Simulation summary

We ran rSCAN on ordered Hf0.5Zr0.5O2 [P-4m2] and found that its calculated smallest direct gap is 4.846 eV. We ran DFT-LDA on wurtzite AlN [P63mc] (-0.75% biaxial strain in the (0001) plane) and found that its calculated smallest direct gap is 4.412 eV. In the lab, unstrained AlN (P63mc) shows a band gap of 6.1 eV. When Al3GaO6 [Cm] (+4.5% biaxial strain in the (010) plane, other dimensions held) is calculated with DFT-LDA, the calculated smallest direct gap is 3.000 eV. In experiments on Al3GaO6 (alloy, R-3c), the band gap is 7.88 eV (film, XPS energy-loss onset). We ran B3LYP on ordered Rb0.5K0.5NbO3 [P4/mmm] and found that its calculated smallest direct gap is 3.193 eV. When a freestanding sheet of ordered In0.5Ga0.5S0.5Se0.5 is calculated with DFT-LDA, the calculated smallest direct gap is 1.163 eV. When HgZn2S3 (mercury zinc sulfide) [P3m1] (under biaxial strain of +1% in the (0001) plane, other dimensions fixed) is calculated with r2SCAN meta-GGA, the calculated smallest direct gap is 0.761 eV. When Mg2Cd2S3Se [P3m1] is calculated with GGA-PBE, the calculated smallest direct gap is 1.279 eV. When Cs2BaSnI6 (cesium barium tin iodide) [P4/m] (biaxially strained by +1% in the (001) plane) is calculated with HSE06@PBE, the calculated smallest direct gap is 2.219 eV. We ran MS2 on aluminum orthoniobate [P-4m2] and found that its calculated smallest direct gap is 2.388 eV. When WSeTe [P-6m2] (biaxially strained by +1% in the (0001) plane) is calculated with LDA (VWN), the calculated smallest direct gap is 0.532 eV. We ran RPBE+D3 on MgZnO2 [P3m1] (+1.5% uniaxial strain along [11-20]) and found that its calculated smallest direct gap is 1.823 eV. When MgZnO2 (alloy, P63mc) is measured, the band gap is 4.5 eV (film). We ran HSE06@PBE on ordered SnGe0.5Si1.5N4 [Pm] (biaxially strained by +2.25% in the (001) plane) and found that its calculated smallest direct gap is 3.290 eV. We ran GGA-PBEsol on Ca2TiGeN4 [I-4] (uniaxially strained by -1% along [100]) and found that its calculated smallest direct gap is 2.935 eV. We ran HSE06 hybrid DFT on platinum diarsenide [C2/c] and found that its calculated smallest direct gap is 1.090 eV. We ran r2SCANh on rhombohedral tetraaluminium tricarbide [R-3m] (biaxially strained by +4.5% in the (11-20) plane) and found that its calculated smallest direct gap is 2.454 eV. We ran r2SCAN meta-GGA on AlB3N4 [Imm2] (at 1.5 GPa) and found that its calculated smallest direct gap is 3.436 eV. We ran PBE0 on TiO2 [Fd-3m] and found that its calculated smallest direct gap is 5.407 eV. In experiments on TiO2 (anatase, I41/amd), the smallest direct gap is 3.5 eV. We ran HSE06@PBE on boron nitride [Fmm2] (biaxially strained by -1.2% in the (010) plane) and found that its calculated smallest direct gap is 5.998 eV. Experimentally, BN (hexagonal (layered), P63/mmc) has a smallest direct gap of 6.42 eV (film, 300 K, photocurrent excitation spectroscopy). We ran GW (G0W0@PBE) on GaB2N2P [Cm] and found that its calculated smallest direct gap is 2.598 eV. When ordered RuGe0.75Si0.25 [R3] is calculated with GGA-PBEsol (remark: doubtful: the gap is so narrow that the bands may be crossed or inverted), the calculated smallest direct gap is 0.248 eV. When AlBN2 [R3m] (at 2.5 GPa) is calculated with GW (G0W0@PBE), the calculated smallest direct gap is 5.496 eV. When ordered Ga0.5Al0.5N [P3m1] (under biaxial strain of +3% in the (0001) plane, other dimensions fixed) is calculated with r2SCAN meta-GGA, the calculated smallest direct gap is 2.699 eV. When 2H-PbI2 [P-3m1] (-3.6% biaxial strain in the (0001) plane, other dimensions held) is calculated with GW (G0W0@PBE), the calculated smallest direct gap is 2.869 eV. Experimentally, unstrained PbI2 (P-3m1) has a band gap of 2.32 eV (298 K, direct). When CsHClF [Ima2] (biaxially strained by -1.5% in the (010) plane) is calculated with GW (G0W0@PBEsol), the calculated smallest direct gap is 8.216 eV.